- TiSn3S7Se, neutral Se-on-S antisite (site 3 of 5) in a sheet, 36-atom cell, from the pure elements: r2SCAN energy of formation 0.20 eV
- GaAl5AsP5 (Pmm2): PBE B0 79 GPa
- anti-ThCr2Si2-type La2BiO2, (101) surface plane, 3.9 Å film: PBEsol E_vac − EF 3.12 eV
- MnNi2Si, (110) film, about 8 Å thick: vdW-DF-C09 magnetic moment per atom 1.02 μB/atom
- NbP (I41md), (110) surface, 3.5 Å film: PBEsol0 calculated band gap 0.00 eV; vs expt.: bulk NbP (I41md): band gap = 0 eV (a metal, no gap)
- PbCdSeTe (R3m), neutral vacancy on the Pb sublattice, 28-atom cell, from the pure elements: PET-OMat-S (machine-learned potential) energy of formation 1.54 eV
- TaAl (P4/mmm): PBEsol DOS near EF (about ±0.2 eV) 0.379 states/eV per atom, avg. Fermi velocity vF 6.057 10⁵ m/s
- ordered Mg0.5Zn0.5O (Pmc2_1), Ag incorporated on the Zn sublattice, 1 in 8: PBEsol a-axis lattice constant 3.279 Å, lattice constant b 5.666 Å, c lattice constant 5.184 Å, average distance from the impurity site to the 4 nearest atoms 2.194 Å, volume change per atom 1.786 %
- Ir2Co3 (Immm), (001) surface plane, 19.4 Å film: PBE E_vac − EF 4.87 eV
- Ge2Si9C (P3m1), neutral Si-on-Ge antisite (site 2 of 2), 48-atom cell, from the pure elements: LDA (remark: doubtful: it includes the strain energy of another functional's geometry) energy of formation -0.11 eV
- Ac (Fm-3m): PET-OMat-S (machine-learned potential) B0 21 GPa
- MoWS4, sheet: PBE valence band maximum below the vacuum level 5.78 eV